DFT results

formula  symmetry  system  theory  result  measured
Sn2GeSiO8  I-4  -  PBEsol  volume 10.1 Å³/atom  -
HfReS2Te2  No. 44  -  PBE  density of states within about 0.4 eV of the Fermi level 0.469 states/eV per atom  -
AuCuZn2Si2  F222  -  vdW-DF  volume 16.9 Å³/atom  -
Bi2O6SnZn  No. 146  -  r2SCAN  hole mass (harmonic mean over directions) 2.112 m_e  -
GeMoSi3W  No. 8  -  PW91  density of states within about 0.2 eV of the Fermi level 0.106 states/eV per atom  -
O5Sb2Sn2  No. 164  -  rVV10  volume 16.6 Å³/atom  -
MoWTe4  C2/m  +3.6% uniaxial strain along [010], other dimensions held  LDA  hole mass (harmonic mean over directions) 1.187 m_e  -
AlO6ScY2  No. 123  -  PBE  mean electron effective mass 0.50 m_e  -
cubic I3PbRb  -  -  PET-OMAD-S (machine-learned potential)  formation energy -1.06 eV/atom  -
alpha-N4Si3  -  -2.25% (0001) biaxial strain  HSE06  computed smallest direct gap 6.584 eV  unstrained N4Si3 (P31c): optical gap = 5.6 eV (powder, diffuse reflectance edge)
F4K2Pd  No. 139  -  rSCAN  density of states within about 0.2 eV of the Fermi level 0.249 states/eV per atom  -
Al4As3P  No. 25  -  TPSS  mean electron effective mass 0.30 m_e  -
ZnHgSSe  Pmm2  -1.5% biaxial strain in the (001) plane  SCAN  volume 23.7 Å³/atom  -
Ba2F2Fe2OS2  No. 139  -1.2% uniaxial strain parallel to [001]  PBEsol  computed band gap 0.00 eV  -
HfNbS4  -  sheet, +2% in-plane biaxial strain  LDA  density of states within about 0.2 eV of the Fermi level 0.429 states/eV per atom; energy relative to the unstrained cell 8.885 meV/atom; mean in-plane stress, positive in tension 2.025 N/m  -
HfIrSi  No. 189  -  PBEsol  lowest optical phonon at the zone centre (negative if imaginary) 59.32 cm⁻¹  -